When SrFeRu2O6 (#225) is calculated with PET-OMat-S (machine-learned potential), the longitudinal speed of sound in a polycrystal is 6.072 km/s, the transverse speed of sound in a polycrystal is 2.743 km/s and the elastic Debye temperature is 401.3 K.

We ran PET-OMat-S (machine-learned potential) on LuTbFe4 (F-43m) and found that its longitudinal speed of sound in a polycrystal is 3.659 km/s, its transverse speed of sound in a polycrystal is 2.105 km/s and its elastic Debye temperature is 278.5 K.

We ran r2SCAN on GaAl2As3 (#119) and found that its longitudinal speed of sound in a polycrystal is 5.690 km/s, its transverse speed of sound in a polycrystal is 3.307 km/s and its elastic Debye temperature is 385.0 K.

When Rh (#225) is calculated with GFN1-xTB (tight binding), the longitudinal speed of sound in a polycrystal is 5.102 km/s, the transverse speed of sound in a polycrystal is 2.722 km/s and the elastic Debye temperature is 373.7 K. As measured, it has a longitudinal speed of sound of 6190 m/s, a transverse speed of sound of 3465 m/s, or 3.465 km/s (polycrystal, 293 K) and a Debye temperature of 480 K (0 K).

We ran MACE-MPA-0 (machine-learned potential) on vacancy-ordered double perovskite Cs2SnBr6 (#225) and found that its longitudinal speed of sound in a polycrystal is 2.069 km/s, its transverse speed of sound in a polycrystal is 1.216 km/s and its elastic Debye temperature is 117.8 K.

When cubic SrSi2 is calculated with r2SCAN, the longitudinal speed of sound in a polycrystal is 5.696 km/s, the transverse speed of sound in a polycrystal is 3.221 km/s and the elastic Debye temperature is 373.2 K. Experimentally, it has a Debye temperature of 380 K (polycrystal, from elastic constants, quoted from Hashimoto et al.).

When Al4As3Sb (Amm2) is calculated with PBE+D3, the longitudinal speed of sound in a polycrystal is 5.485 km/s, the transverse speed of sound in a polycrystal is 3.155 km/s and the elastic Debye temperature is 357.5 K.

When VNiSi (F-43m) is calculated with MACE-MPA-0 (machine-learned potential), the longitudinal speed of sound in a polycrystal is 6.694 km/s, the transverse speed of sound in a polycrystal is 3.314 km/s and the elastic Debye temperature is 462.7 K.

We ran PBEsol on K2BiNbO6 (#225) and found that its longitudinal speed of sound in a polycrystal is 6.897 km/s, its transverse speed of sound in a polycrystal is 4.088 km/s and its elastic Debye temperature is 565.6 K.

When B2 NiAl (Pm-3m) is calculated with CHGNet 0.3.0 (machine-learned potential), the longitudinal speed of sound in a polycrystal is 5.655 km/s, the transverse speed of sound in a polycrystal is 1.951 km/s and the elastic Debye temperature is 288.3 K.

We ran PET-OMat-S (machine-learned potential) on RhCuAl2 (Fm-3m) and found that its longitudinal speed of sound in a polycrystal is 5.682 km/s, its transverse speed of sound in a polycrystal is 2.739 km/s and its elastic Debye temperature is 385.4 K.

When cubic SrTiO3 (Pm-3m) is calculated with MACE-MPA-0+D3(BJ) (machine-learned potential), the longitudinal speed of sound in a polycrystal is 8.082 km/s, the transverse speed of sound in a polycrystal is 4.729 km/s and the elastic Debye temperature is 681.5 K. When it is measured, the longitudinal speed of sound is 8.029 km/s (perovskite, 298 K, Hill average of single-crystal elastic constants, ultrasonic pulse), the transverse speed of sound is 4.778 km/s (perovskite, cubic, 298 K, Hill average of single-crystal constants, ultrasonic pulse) and the Debye temperature is 515 K (from heat capacity below 9 K, on a single crystal).

When isoferroplatinum (Pt3Fe) is calculated with MACE-MPA-0 (machine-learned potential) (remark: not the ground state), the longitudinal speed of sound in a polycrystal is 4.624 km/s, the transverse speed of sound in a polycrystal is 2.365 km/s and the elastic Debye temperature is 320.2 K.

When half-Heusler LuNiBi is calculated with PBE (remark: doubtful), the longitudinal speed of sound in a polycrystal is 3.619 km/s, the transverse speed of sound in a polycrystal is 2.047 km/s and the elastic Debye temperature is 241.0 K.

When Ag4I3Cl (#221) is calculated with PET-MAD-S 1.6+D3(BJ) (machine-learned potential), the longitudinal speed of sound in a polycrystal is 2.952 km/s, the transverse speed of sound in a polycrystal is 1.355 km/s and the elastic Debye temperature is 152.2 K.

When GaAl2AsSb2 (Imm2) is calculated with PBEsol, the longitudinal speed of sound in a polycrystal is 4.703 km/s, the transverse speed of sound in a polycrystal is 2.656 km/s and the elastic Debye temperature is 293.5 K.